{"formula": "tetragonal Cs2MnAuCl6", "sg": "I4/mmm, No. 139", "xc": "DFT-PBE", "average volume per atom [Å3/atom]": 31.8}
{"formula": "HfFe2P", "sg": "I4/mmm", "xc": "DFT (r2SCAN)", "average volume per atom [Å3/atom]": 12.6}
{"formula": "TaBS", "sg": "P63/mmc", "xc": "r2SCAN+rVV10", "average volume per atom [Å3/atom]": 13.9}
{"formula": "rhombohedral Tm3YO6", "sg": "R3, No. 146", "xc": "DFT-PBE", "average volume per atom [Å3/atom]": 14.2}
{"formula": "rutile RuO2", "xc": "DFT (r2SCAN)", "average volume per atom [Å3/atom]": 10.5, "experiment": "volume = 10.46 Å³/atom (diffraction)"}
{"formula": "trigonal CsAsF6", "sg": "P3m1, No. 156", "xc": "PBE0", "average volume per atom [Å3/atom]": 21.7}
{"formula": "LiYTe2", "sg": "R-3m", "xc": "hybrid DFT (HSE06)", "average volume per atom [Å3/atom]": 28.5}
{"formula": "hexagonal NbVCo2Sn2", "sg": "P6_3/mmc, No. 194", "xc": "DFT (r2SCAN)", "average volume per atom [Å3/atom]": 15.6}
{"formula": "tetragonal AcCuOS", "sg": "P4/nmm, No. 129", "xc": "r2SCANh", "average volume per atom [Å3/atom]": 18.2}
{"formula": "Li5Mn4O10", "sg": "P1", "xc": "r2SCAN+U", "average volume per atom [Å3/atom]": 8.9}
{"formula": "monoclinic Ba2LaRuO6", "sg": "C2/m, No. 12", "xc": "DFT-PBE", "average volume per atom [Å3/atom]": 15.9, "experiment": "Ba2LaRuO6 (P-1): volume = 15.59 Å³/atom (diffraction)"}
{"formula": "Ra3Fe4MoO12", "sg": "C2", "xc": "r2SCAN+U", "average volume per atom [Å3/atom]": 17.6}
{"formula": "orthorhombic Cs5Cu4O9", "sg": "Imm2, No. 44", "xc": "DFT (r2SCAN)", "average volume per atom [Å3/atom]": 23.9}
{"formula": "NaCaScF6", "sg": "P3", "xc": "DFT (r2SCAN)", "average volume per atom [Å3/atom]": 11.2}
{"formula": "rhombohedral Fe3NiBeSi3", "sg": "R3, No. 146", "case": "ISPIN = 1", "xc": "DFT (r2SCAN)", "average volume per atom [Å3/atom]": 10.4}
{"formula": "V4O7", "sg": "P21/c", "xc": "r2SCAN+U", "average volume per atom [Å3/atom]": 10.8, "experiment": "V4O7 (P-1): volume = 10.04 Å³/atom (diffraction)"}
{"formula": "monoclinic MnSbO3F", "sg": "Cc, No. 9", "xc": "r2SCAN+U", "average volume per atom [Å3/atom]": 12.1}
{"formula": "monoclinic ordered K1.5Li0.5PbO3", "sg": "C2/m, No. 12", "xc": "r2SCAN+rVV10", "average volume per atom [Å3/atom]": 14.6}
{"formula": "tetragonal K9Te", "sg": "P4/nmm, No. 129", "xc": "DFT (r2SCAN)", "average volume per atom [Å3/atom]": 68.6}
{"formula": "GeH4", "sg": "C2/c", "xc": "r2SCAN+rVV10", "average volume per atom [Å3/atom]": 9.1}
{"formula": "monoclinic Cs3CuO3", "sg": "C2/m, No. 12", "xc": "r2SCAN+rVV10", "average volume per atom [Å3/atom]": 22.4}
{"formula": "tetragonal Ti3Ni4Sb4", "sg": "I-42m, No. 121", "xc": "DFT-PBE", "average volume per atom [Å3/atom]": 18.7}
{"formula": "cubic CaPt3", "sg": "Pm-3m, No. 221", "xc": "DFT (r2SCAN)", "average volume per atom [Å3/atom]": 16.8}
{"formula": "CaBeF4", "sg": "Cmcm", "xc": "DFT-PBE", "average volume per atom [Å3/atom]": 14.0}
{"formula": "rhombohedral Ag2RuNbO6", "sg": "R-3, No. 148", "xc": "DFT (r2SCAN)", "average volume per atom [Å3/atom]": 11.6}
{"formula": "rhombohedral Pr2Zn17", "sg": "R-3m, No. 166", "xc": "DFT-PBE", "average volume per atom [Å3/atom]": 16.6, "experiment": "volume = 16.58 Å³/atom (diffraction)"}
{"formula": "2H-WSeS", "sg": "P6_3mc, No. 186", "xc": "DFT (r2SCAN)", "average volume per atom [Å3/atom]": 20.3}
{"formula": "tetragonal MnCo4Ga2Al", "sg": "I4/mmm, No. 139", "xc": "DFT (r2SCAN)", "average volume per atom [Å3/atom]": 11.5}
{"formula": "cubic CaSiF6", "sg": "Fm-3m, No. 225", "xc": "PBE0", "average volume per atom [Å3/atom]": 15.3}
{"formula": "orthorhombic Cs4AuCl5", "sg": "Amm2, No. 38", "xc": "r2SCAN+rVV10", "average volume per atom [Å3/atom]": 32.6}
{"formula": "hexagonal Y2PtSi3", "sg": "P6/mmm, No. 191", "xc": "DFT (r2SCAN)", "average volume per atom [Å3/atom]": 19.5}
{"formula": "Sr2PbFeO6", "sg": "P21/c", "xc": "r2SCAN+rVV10", "average volume per atom [Å3/atom]": 13.0}